Calculated properties

compound, space group, system, functional, calculated band gap [eV], experiment
Be3N2, P63/mmc, "(10-10) surface, 4.9 Å film", HSE06 hybrid DFT, 3.93, "Be3N2 (Ia-3): band gap 3.8 eV (film, ellipsometry)"